Computed values

Q: What does r2SCAN meta-GGA give for orthorhombic RuFeB2 (space group No. 44)?
A: The density of states within about 0.2 eV of the Fermi level is 0.422 states/eV per atom, the mean Fermi velocity is 4.177 10⁵ m/s, the shear modulus (Hill average) is 155.3 GPa, the Young's modulus (Hill average) is 395.8 GPa, the Poisson's ratio (Hill average) is 0.274 and the longitudinal speed of sound in a polycrystal is 7.935 km/s.

Q: What does r²SCAN+SOC give for tetragonal CaTl2GeS4 (space group No. 121)?
A: The energy of formation is -0.91 eV per atom.

Task: estimate the r2SCAN meta-GGA result for ScAl3N4 (space group Amm2) (at 8 GPa).
Answer: volume 11.0 Å³ per atom

Q: What does rVV10 give for trigonal Sn2Ta2S7Se (space group No. 156) (remark: without LO-TO splitting)?
A: The top optical phonon is 355 cm⁻¹.

Task: estimate the GGA-PBEsol result for monoclinic NiCo7Ti4 (space group No. 10) (remark: doubtful: the cell and its end members may not have kept one structure).
Answer: energy of mixing from TiCo2 and TiNi2 in the Fd-3m structure 4.646 meV/atom

Q: What does OFR2 give for Ba2AsTaO6 (space group Fm-3m)?
A: The hole mass (harmonic mean over directions) is 0.318 m_e.

Q: What does optB86b-vdW give for tetragonal Pd2NiTi (space group No. 123)?
A: The volume is 13.7 Å³ per atom.

Task: estimate the DFT-LDA result for monoclinic WMgO4 (space group No. 15).
Answer: volume 11.2 Å³ per atom
As measured, WMgO4 (P2/c) has a volume of 10.98 Å³/atom (diffraction).

Task: estimate the SOGGA result for α-CaF2.
Answer: volume 13.3 Å³ per atom
As measured, it has a volume of 13.59 Å³/atom (diffraction).

Q: What does HSE06 hybrid DFT give for Ni6Cu2C (space group Fm-3m)?
A: The energy of formation is 0.11 eV per atom.

Task: estimate the LAK result for rhombohedral Al4InAs4Sb (space group No. 160).
Answer: computed smallest direct gap 1.432 eV

Q: What does rev-vdW-DF2 give for Li2CaI4 (space group C2/m)?
A: The volume is 35.9 Å³ per atom.

Q: What does HSE06 hybrid DFT give for rhombohedral BiLi2NaCl6 (space group No. 146)?
A: The density is 3.161 g/cm³, the mean distance to the nearest neighbour is 2.543 Å, the lattice constant a is 6.751 Å, the lattice constant c is 18.31 Å and the mean distance from the Cl site to its 4 nearest neighbours is 2.714 Å.

Q: What does SevenNet-l3i5 (machine-learned potential) give for monoclinic Rh3YLa2C6 (space group No. 5)?
A: The transverse speed of sound in a polycrystal is 2.673 km/s and the elastic Debye temperature is 364.5 K.

Task: estimate the GGA-PBEsol result for rhombohedral GaIn3Sb4 (space group No. 166).
Answer: lowest optical phonon at the zone centre (negative if imaginary) 41.08 cm⁻¹

Task: estimate the r2SCAN meta-GGA result for monoclinic Pb6S5 (space group No. 12) (+2% isotropic strain within the (001) plane).
Answer: density of states within about 0.4 eV of the Fermi level 0.148 states/eV per atom, energy relative to the unstrained cell 3.156 meV/atom and mean in-plane stress, positive in tension 0.916 GPa

Task: estimate the PBEsol+SOC result for tetragonal ZnPt3V2 (space group No. 123).
Answer: density of states within about 0.2 eV of the Fermi level 0.619 states/eV per atom

Task: estimate the DD-RSH-CAM result for wulfenite (MoPbO4).
Answer: computed band gap 4.53 eV

Q: What does HISS give for trigonal WTiP2 (space group No. 164)?
A: The computed band gap is 0.00 eV.

Task: estimate the BLYP result for orthorhombic AuNb (space group No. 67).
Answer: density of states within about 0.2 eV of the Fermi level 0.630 states/eV per atom and mean Fermi velocity 4.837 10⁵ m/s

Task: estimate the r²SCAN+D3(BJ) result for HfTi2S6 (space group P-31m) (-1% biaxial strain in the (0001) plane) (remark: without LO-TO splitting).
Answer: top optical phonon 366 cm⁻¹

Task: estimate the GGA-PBEsol result for monoclinic GaAl3La6Ge2 (space group No. 5).
Answer: energy of formation -0.59 eV per atom

Task: estimate the HSE06 hybrid DFT result for Fe3Ga (space group Immm).
Answer: volume 13.0 Å³ per atom
Experiment gives Fe3Ga (Pm-3m) a volume of 12.67 Å³/atom (diffraction).

Task: estimate the vdW-DF2 result for tetragonal RuSrBa2O6 (space group No. 87) (-1% isotropic strain within the (001) plane) (remark: not the ground state).
Answer: density of states within about 0.2 eV of the Fermi level 0.493 states/eV per atom, spin polarisation near the Fermi level 94.91 % and largest spin moment on one atom 1.200 μB